compound  symmetry  experiment  method  remark  formation enthalpy [eV atom⁻¹]
MoSi2-type Hf2Cu  -  -  PBEsol  doubtful: it includes the strain energy of another functional's geometry  -0.2
cesium tin(IV) iodide double perovskite  -  -  LDA  -  -1.3
Pb2CGe  R3m, no. 160  -  PBEsol  doubtful: it includes the strain energy of another functional's geometry  1.0
InGa3Al2As2N4  Cm  -  SevenNet-0 (machine-learned potential)  -  -0.3
Ti2NbVO8  C222, no. 21  -  PBEsol  -  -2.9
BaBiO2Cl  Cmcm, no. 63  -  PBEsol+D3(BJ)  doubtful: it includes the strain energy of another functional's geometry  -2.2
In2GaAl3SbAs5  Cm, no. 8  -  r2SCAN  -  -0.4
Mg3Al2O6  R3m, no. 160  -  PBEsol  -  -2.8
Bi5SbTe9  Cm, no. 8  -  PBE+D3(BJ)  -  -0.2
Sr2TiZrO6  P4/mcc, no. 124  -  LDA  doubtful: it includes the strain energy of another functional's geometry  -3.6
Cu3TaSe2S2  Cmm2  -  rSCAN  doubtful: it includes the strain energy of another functional's geometry  -0.7
W2MoSi6  C222, no. 21  -  RPBE  doubtful: it includes the strain energy of another functional's geometry  -0.3
diindium pentatelluride  I4/m, no. 87  In2Te5 (phase not stated): formation enthalpy -175.3 kJ/mol (298.15 K)  vdW-DF-C09  -  -0.2
AlB3P4  P-43m  -  PBE  -  -0.2
CaCd3  Pm-3m, no. 221  CaCd3 (phase not stated): formation enthalpy -126 kJ/mol  PBE  doubtful: it includes the strain energy of another functional's geometry  -0.2
Ga2NP  R3m, no. 160  -  PET-OMat-S (machine-learned potential)  -  -0.2
HfZrSi2  P21/m, no. 11  -  PBE  -  -0.9
NbCd3  Pm-3m, no. 221  -  BLYP  doubtful: it includes the strain energy of another functional's geometry  0.2
PtPdSi2  Pmc21, no. 26  -  PBE  -  -0.6
PtNiSi2  Pmc21, no. 26  -  PBE  -  -0.6
Hf2TiGeO8  Pmmm, no. 47  -  PBE  -  -2.9
alpha-silicon nitride  P31c, no. 159  formation enthalpy -828.7 kJ/mol (powder, 298.15 K, fluorine combustion calorimetry)  r2SCAN+D3(BJ)  doubtful: it includes the strain energy of another functional's geometry  -1.4
SrPbTi2O6  Fm-3m, no. 225  -  PBEsol  -  -2.8
CuGaTe2  R-3m  CuGaTe2 (I-42d): formation enthalpy -168.2 kJ/mol  RPBE  doubtful: it includes the strain energy of another functional's geometry  -0.1
K2AgBi  Cmcm, no. 63  -  PBEsol  -  -0.3
MgGeN2  R-3m  -  revTPSS  doubtful: it includes the strain energy of another functional's geometry  -0.5
Zn2GeSiN4  Pc, no. 7  -  PET-MAD-S 1.6+D3(BJ) (machine-learned potential)  -  -0.7
Cd3Hg5Zn2Te10  P1, no. 1  -  PET-OMAD-S (machine-learned potential)  -  -0.3
BST50  I4mm, no. 107  -  PBE  -  -3.1
niobium phosphide  I41md, no. 109  -  PBE  -  -1.0
MnTi2O4 spinel  -  -  PBE  doubtful: it includes the strain energy of another functional's geometry  -2.6
SnPtSe4  C2/m, no. 12  -  optB88-vdW  doubtful: it includes the strain energy of another functional's geometry  -0.4